According to PBEsol, InAlGa2O6 [R3] (remark: doubtful) has a direction-averaged hole mass m_h (harmonic mean) of 1.504 mₑ. Experiment gives unstrained Li (P63/mmc) a volume of 21.34 Å³/atom (78 K, diffraction). At the optB88-vdW level, hcp Li (uniaxial strain ∥ [11-20]: -2%) shows a volume of 20 Å3/atom. According to r2SCAN, Mo2Ni [P-3m1] has a volume of 14 Å3/atom. According to PBE, RuRhCo2 [Cm] has a magnetic moment of 0.8 μ_B/atom. According to PET-OMAD-S (machine-learned potential), SnGeSeTe [P4/mmm] has a compression modulus of 55 GPa. At the WC level, VH2 [Fm-3m] (same cell size and shape as TiH2) shows a magnetic moment of 0.0 μ_B/atom. According to PBE, Ga12VNbHf2 [P4mm] has a magnetic moment of 0.1 μ_B/atom. According to PBE, Cs2FBr [P4/mmm] has an electron effective mass m* of 0.37 mₑ. Experimentally, CdSe (P63mc) has a band gap of 1.75 eV (n-type). At the PBE level, wurtzite CdSe [P63mc] (+1.5% (0001) biaxial strain) shows a theoretical minimum direct energy gap of 0.490 eV. At the PBE level, SrGeCO [R3m] shows an electronic DOS in a window of about ±0.2 eV centered on the Fermi energy of 1.162 states/eV per atom and a ⟨v_F⟩ of 1.725 10⁵ m/s. At the PBEsol level, TaInC2 [P63mc] (remark: doubtful) shows a static k value of 21. Measurements on unstrained MoN (P63mc) find a volume of 10.01 Å³/atom (diffraction). At the PBEsol level, MoN [P63/mmc] (uniaxial strain ∥ [11-20]: +1.6%) shows a volume of 10 Å3/atom.